{"compound": "Cd2PI", "space_group": "R3m", "system": "(11-20) surface, 4.3 Å film", "method": "DFT (PBEsol)", "CBM depth below vacuum [eV]": 3.46}
{"compound": "thorium tritelluride", "space_group": "P21/m", "method": "r²SCAN+D3(BJ)", "volume per atom [Å³/atom]": 35.8}
{"compound": "Pb1 Se1 Sn1 Te1", "space_group": "R3m", "system": "(11-20) slab, thickness t = 8.7 Å", "method": "DFT (PBE)", "CBM depth below vacuum [eV]": 3.80}
{"compound": "Au1 Li2 Mg3", "space_group": "P-3m1", "system": "(10-10) slab, thickness t = 8.0 Å", "method": "DFT (PBE)", "E_vac − E_F [eV]": 2.77}
{"compound": "Lu1 O7 Sc1 Si2", "space_group": "C2", "system": "neutral F interstitial (F_i), 33-site supercell", "method": "DFT-LDA", "total spin magnetic moment of the cell [μ_B]": 0.982, "max. atomic spin moment m_s [μ_B]": 0.080}
{"compound": "tantalum(III) nitride", "space_group": "P-62m", "method": "DFT (PBEsol)", "electronic DOS in a window of about ±0.4 eV centered on the Fermi energy [states/eV per atom]": 0.117}
{"compound": "As2PN5", "space_group": "Cm", "method": "optB88-vdW", "remark": "doubtful: it includes the strain energy of another functional's geometry", "E_mix (ref. P3N5 and As3N5, both Imm2) [meV per atom]": 76.43}
{"compound": "N4 Ti3 Zr1", "space_group": "Pm-3m", "system": "neutral Zr-site vacancy (VZr), vs. pure elements, 32 atoms/cell", "method": "MACE-MPA-0 (machine-learned potential)", "formation energy E_f [eV]": 3.44}
{"compound": "Br1 P1 Ru2 S2", "space_group": "P21", "system": "substitutional Se on the Br site (SeBr), substituted fraction x = 1/4", "method": "DFT (PBEsol)", "remark": "doubtful", "electronic DOS in a window of about ±0.4 eV centered on the Fermi energy [states/eV per atom]": 0.278}
{"compound": "Ge1 Pt2 Si1", "system": "(100) film, thickness ≈ 7 Å, indexed as {110} in the underlying tetragonal cell, Sn substituted for the outermost Ge", "method": "DFT (PBEsol)", "E_vac − E_F [eV]": 4.41}
{"compound": "Fe2 Ni1 Pt1", "space_group": "Pmmm", "system": "(110) slab, thickness t = 4.2 Å", "method": "EAM (force field)", "specific surface energy [J/m2]": 2.13}
{"compound": "Al12 Nb1 Ta2 Ti1", "space_group": "Pmmm", "system": "neutral Ta-on-Al antisite (TaAl) (site 2 of 6), 32-site supercell", "method": "SCAN", "electronic DOS in a window of about ±0.4 eV centered on the Fermi energy [states/eV per atom]": 0.283}
{"compound": "In5 N6 Sc1", "space_group": "R3", "system": "substitutional C on the N site (CN) (site 3 of 4), substituted fraction x = 1/12", "method": "r2SCAN meta-GGA", "total spin magnetic moment of the cell [μ_B]": 1, "max. atomic spin moment m_s [μ_B]": 0.364}
{"compound": "zinc-blende cadmium monosulfide", "space_group": "F-43m", "system": "(110) slab, thickness t = 12.5 Å", "method": "DFT (PBEsol)", "valence band maximum below the vacuum level [eV]": 5.99, "measured": "CdS (phase not stated): ionisation energy = 6.7 eV (single crystal, (110) face, 1x1 surface)"}
{"compound": "Nb1 Pt2", "space_group": "Immm", "method": "r2SCAN meta-GGA", "electronic DOS in a window of about ±0.2 eV centered on the Fermi energy [states/eV per atom]": 0.512, "mean carrier speed at the Fermi energy [10⁵ m/s]": 6.569}
{"compound": "nickel monosilicide", "system": "(001) film, approx. thickness 11 Å, Co instead of the outermost Ni", "method": "DFT (PBE)", "electronic DOS in a window of about ±0.2 eV centered on the Fermi energy [states/eV per atom]": 0.361}
{"compound": "SbBiSeTe2", "space_group": "R3m", "system": "sheet, 2 layers", "method": "PBE+D3(BJ)", "calculated minimum direct energy gap [eV]": 0.490}
{"compound": "Hf3 S2 Se2 Te2", "system": "neutral Te-site vacancy (VTe) in a sheet, 27-site supercell", "method": "DFT (PBE)", "remark": "doubtful", "E_vac − E_F [eV]": 4.64}
{"compound": "W4SeS7", "space_group": "R3m", "system": "sheet, 2 layers", "method": "PBE+D3(BJ)", "calculated energy gap [eV]": 1.33}
{"compound": "InGaS2", "space_group": "Pmn21", "system": "(100) surface, 5.7 Å film", "method": "DFT (PBEsol)", "film thickness (nucleus to nucleus) [Å]": 4.356}
{"compound": "Si6C5Ge", "space_group": "Pmm2", "system": "Ga substituting for Si (site 2 of 4), 8.33% Ga", "method": "r2SCAN meta-GGA", "electronic DOS in a window of about ±0.4 eV centered on the Fermi energy [states/eV per atom]": 0.030}
{"compound": "Pd1 S1 Se1", "space_group": "Pca21", "system": "substitutional Sb on the S site (SbS), substituted fraction x = 1/8", "method": "DFT-LDA", "calculated ε(lowest unoccupied) − ε(highest occupied) [eV]": 0.000}
{"compound": "AlB2-type titanium diboride", "space_group": "P6/mmm", "method": "DFT (PBE)", "volume per atom [Å³/atom]": 8.6, "measured": "volume = 8.55 Å³/atom (diffraction)"}
{"compound": "Al2 Cu1 Rh1", "space_group": "Pmm2", "method": "DFT (PBEsol)", "electronic DOS in a window of about ±0.4 eV centered on the Fermi energy [states/eV per atom]": 0.314}